We ran HISS+SOC on PdAu$_2$Sn$_4$ [R$\bar{3}$m, no. 166] (uniaxial [0001] strain of +3%) and found that its density of states within about 0.2 eV of the Fermi energy is 0.351 states/eV per atom, its energy difference ΔE with respect to the unstrained lattice is 5.566 meV atom⁻¹ and its uniaxial stress (tension positive) is 2.570 GPa. We ran BEEF-vdW on Ta$_2$V$_2$Si$_4$Sb$_3$P [I4mm, no. 107] and found that its theoretical energy band gap is 0.00 eV. We ran DFT-HSE06 on RbAlC2O6 [R-3] and found that its lowest zone-centre optic mode frequency (negative when imaginary) is 86.09 cm-1. We ran HSE03 on Rb$_3$AgI$_2$ [Immm, no. 71] and found that its bulk modulus is 8 GPa. We ran DFT-r2SCAN on HgS (mercuric sulfide) [R3m, no. 160] and found that its density is 7.412 g/cm3, its average nearest-neighbour interatomic distance is 2.566 Å, its a is 4.194 Å, its lattice parameter c is 30.80 Å and its average Hg-site bond length (4 nearest neighbors) is 2.568 Å. Measurements on HgS (phase not stated) find a density of 7.73 g/cm³. We ran DFT-PBEsol on Mo$_2$SnC [P$\bar{6}$m2, no. 187] and found that its Debye temperature (elastic) is 450.2 K. When MgAu$_2$Se$_4$ [I4$_1$/a, no. 88] is calculated with DFT-r2SCAN (remark: doubtful), the mean high-frequency relative permittivity is 14.93 and the polarization-averaged long-wavelength refractive index is 3.864. We ran DFT-PBEsol on Sr4Ti3O10 [I4/mmm] (-0.8% biaxial strain in the (110) plane) (remark: without LO-TO splitting) and found that its highest Γ-point phonon frequency is 752 cm-1. We ran DFT-PBEsol on Cs$_4$AuLiAs$_2$ [C2/m, no. 12] (remark: doubtful) and found that its mean high-frequency relative permittivity is 7.300 and its polarization-averaged long-wavelength refractive index is 2.702. When 9R-barium ruthenate (uniaxial [11$\bar{2}$0] strain of -3.6%) is calculated with vdW-DF3-opt1, the average volume per atom is 13.3 A^3/atom. Experiment gives unstrained BaRuO3 (R-3m) a volume of 13.78 Å³/atom (diffraction). When SrAgSb [P6$_3$mc, no. 186] (at the lattice parameters of CaAgSb) is calculated with DFT-r2SCAN, the theoretical minimum direct energy gap is 0.720 eV. We ran PET-OMat-S (machine-learned potential) on Rb$_2$ZnCl$_4$ (rubidium tetrachlorozincate) [I4/mmm, no. 139] and found that its lowest zone-centre optic mode frequency (negative when imaginary) is 18.81 cm-1. We ran DFT-PBEsol on BaEu4Li [P4/mmm] and found that its density of states within about 0.2 eV of the Fermi energy is 1.701 states/eV per atom, its spin polarization ratio near the Fermi energy is 43.95 %, its VRH shear modulus G is 9.88 GPa, its Young's modulus E in the Hill approximation is 24.07 GPa, its elastic stiffness c11 is 27.81 GPa and its elastic stiffness c12 is 3.07 GPa. We ran LDA (VWN) on CaPbScIn [F$\bar{4}$3m, no. 216] and found that its density of states within about 0.2 eV of the Fermi energy is 0.792 states/eV per atom and its mean carrier speed at the Fermi energy is 4.815 10⁵ m/s. We ran PET-MAD-S 1.6 (machine-learned potential) on ordered Ga$_{0.4}$Al$_{0.6}$P [I$\bar{4}$m2, no. 119] and found that its lowest zone-centre optic mode frequency (negative when imaginary) is 80.48 cm-1, its isotropic average of the lattice thermal conductivity tensor at 300 K is 39.24 W m-1 K-1, its κ$_L$ perpendicular to c at 300 K is 47.27 W m-1 K-1 and its average lattice thermal conductivity of the isotopically pure crystal at 300 K is 40.08 W m-1 K-1. When K$_2$SnNbO$_6$ [Fm$\bar{3}$m, no. 225] is calculated with DFT-PBEsol, the bulk modulus is 157 GPa.